Simulation summary

| Formula | Symmetry | Case | experiment | Functional | Remark | Result |
|---|---|---|---|---|---|---|
| β-Ge$_3$N$_4$ | No. 176 | neutral missing Ge atom, cell size N$_{atoms}$ = 28 | - | PBEsol | - | average nearest-neighbor outward relaxation at the defect site 0.013 angstrom; maximum displacement of a host atom from its unrelaxed position 0.259 angstrom |
| Ge7Sn | P3m1 | Sb substituting for Ge (site 6 of 7), 1 in 28 | - | PBE | - | theoretical gap between the highest occupied and lowest unoccupied levels 0.000 eV |
| Al$_2$AsP | No. 115 | neutral Al-on-As antisite defect, cell size N$_{atoms}$ = 32 | - | rSCAN | - | total magnetic moment per cell 2 μB; max. atomic spin moment m$_s$ 0.182 μB |
| Nb$_2$TiCN$_2$ | No. 107 | (110)-oriented surface, d$_{slab}$ = 6.6 Å | - | PBE | - | theoretical energy gap 0.00 eV |
| Ni$_3$Mo | No. 59 | (100)-oriented surface, d$_{slab}$ = 6.3 Å | - | r2SCAN | doubtful: it includes the strain energy of another functional's geometry | surface energy 2.48 J/m² |
| ZrHfN$_2$ | No. 6 | neutral missing Hf atom (site 3 of 3), 24-atom supercell, referenced to the pure elements | - | r2SCAN | - | E$_{form}$ 2.23 eV |
| In2Si2O7 | C2/m | (110) surface, 10.5 Å film | - | PBE | - | ionization potential 7.24 eV |
| B2 CsCl | - | neutral interstitial F, cell size N$_{atoms}$ = 32 | undoped CsCl (Pm-3m): band gap 8.3 eV | r2SCAN | - | theoretical maximum bandgap in the neighbourhood of the Fermi energy 4.596 eV; theoretical gap between the highest occupied and lowest unoccupied levels 1.153 eV |
| NiPd | No. 59 | (100)-oriented surface, d$_{slab}$ = 6.7 Å | - | vdW-DF-cx | doubtful: it includes the strain energy of another functional's geometry | surface energy 2.43 J/m² |
| FeMgF$_4$ | No. 65 | (100)-oriented surface, d$_{slab}$ = 13.4 Å | - | PBEsol | - | surface energy 0.52 J/m² |
| VTiCN | No. 123 | (110)-oriented surface, d$_{slab}$ = 10.4 Å | - | PBEsol | - | electron work function 3.79 eV |
| In₃AlGaP₅ (010) surface | No. 8 | 4.0 Å slab | - | PET-OMat-S (machine-learned potential) | - | surface energy 0.53 J/m² |
| In$_2$SeS | No. 31 | (100)-oriented surface, d$_{slab}$ = 8.2 Å | - | PBEsol | doubtful: it includes the strain energy of another functional's geometry | surface energy 0.48 J/m² |
| Bi3Te2Se | P3m1 | - | - | PBE+D3(BJ) | - | theoretical maximum bandgap in the neighbourhood of the Fermi energy 0.215 eV; theoretical gap between the highest occupied and lowest unoccupied levels 0.215 eV |
| W$_2$S$_3$Se | No. 164 | As dopant on a Se site, 1/6 substitution | - | PBE+D3(BJ) | - | lattice parameter a 3.190 angstrom; cell parameter along the c axis 24.36 angstrom; mean distance between the dopant and its 3 nearest neighbours 2.540 angstrom; ΔV$_{atom}$/V$_{atom}$ -0.709 % |
| SnCdSrH$_2$ | No. 156 | (11$\bar{2}$0)-oriented surface, d$_{slab}$ = 14.2 Å | - | HSE06 | - | theoretical energy gap 0.64 eV |